crystal  space group  system  method  remark  top zone-centre optical mode [cm^-1]  measured
CsPbCO3F  P-6m2  +1% (0001) biaxial strain  PBEsol  without LO-TO splitting  1406  unstrained CsPbCO3F (P-6m2): highest zone-centre phonon 1407 cm⁻¹ (vibrational spectroscopy)
BaSrZnAs2  Cmc21  -  HSE06  without LO-TO splitting  188  -
Ba2TlSbO6  I4/m  at 4 GPa  HSE12s+SOC  without LO-TO splitting  792  -
Ag2Ga2GeO6  C2/m  -  HSE06  without LO-TO splitting  678  -
ZnTaVO6  P1  ε_biax = +3% in the (001) plane, all other strains zero  PBEsol  without LO-TO splitting  975  -
CdLa2SiO6  R-3  using the MgLa2SiO6 cell parameters  PBEsol  without LO-TO splitting  850  -
Fr2MoCuI6  Fm-3m  at 0.5 GPa  r²SCAN  not the ground state; without LO-TO splitting  165  -
Cd7S3SeTe3  R3m  -  PBEsol  without LO-TO splitting  283  -
Ru5Ni  P-6m2  +3.6% uniaxial strain along [1-100]  PET-OMat-S (machine-learned potential)  without LO-TO splitting  261  -
Mg2SnGeO6  R3  -  PBEsol  without LO-TO splitting  648  -
CsAuCdTe2  Cmme  -  PBEsol  without LO-TO splitting  195  -
MgAgCl3  R-3  ε_biax = +4.5% in the (0001) plane, all other strains zero  PBEsol  without LO-TO splitting  267  -
B4P2AsSb  Amm2  at 5 GPa  PBEsol  without LO-TO splitting  774  -
LaCu2BiO2Se2  P4mm  -  MACE-MPA-0 (machine-learned potential)  without LO-TO splitting  377  -
Mn5Co  P-62m  -  MACE-MPA-0 (machine-learned potential)  without LO-TO splitting  219  -
NbW2Mo5  I4/mmm  -  PBEsol  without LO-TO splitting  284  -
BaSrMgMoO6  F-43m  at 20 GPa  AM05  without LO-TO splitting  906  -
Ta2Pb2CGe3  Pmm2  -  r²SCAN  without LO-TO splitting  664  -
YGaF6  Fm-3m  -  PET-MAD-S 1.6+D3(BJ) (machine-learned potential)  without LO-TO splitting  648  -
MgCdSTe  P3m1  under uniaxial strain of +1% in the [0001] direction  PET-OMat-S+D3(BJ) (machine-learned potential)  without LO-TO splitting  347  -
PdAu7  Fm-3m  -  MACE-MPA-0 (machine-learned potential)  without LO-TO splitting  146  -
MAX-phase Hf2SnN  -  -  r²SCAN  without LO-TO splitting  514  -
Al5P2Sb3  R3m  -  r²SCAN  without LO-TO splitting  440  -
Hf3ZrSn2  P-4m2  ε_biax = -1.5% in the (001) plane, all other strains zero  PET-OMat-S (machine-learned potential)  without LO-TO splitting  223  -
GaBNAs  Pmc21  -  PBEsol  without LO-TO splitting  847  -
CuSeO3  P-1  -  CHGNet 0.3.0+D3(BJ) (machine-learned potential)  not the ground state; without LO-TO splitting  734  -
half-Heusler ZrRuTe  -  under uniaxial strain of +0.8% in the [111] direction  PBEsol  without LO-TO splitting  215  -
SrCaIn4O8  F-43m  -  MACE-MPA-0 (machine-learned potential)  without LO-TO splitting  573  -
InAlPSb  R3m  under uniaxial strain of -1.2% in the [1-100] direction  PBEsol  doubtful: differences from other cells or methods may come from unequal k-meshes, smearings or other settings; without LO-TO splitting  420  -
NbAsS  Immm  under uniaxial strain of -1.5% in the [001] direction  PBEsol  without LO-TO splitting  323  -
Hg3Sb2I2  P-1  -  r2SCAN+D3(BJ)  without LO-TO splitting  180  -
Ag2WSe4  I-42m  -  BEEF-vdW  doubtful: it relaxed to a cell whose proportions differ from the given one's by over 8%; without LO-TO splitting  276  -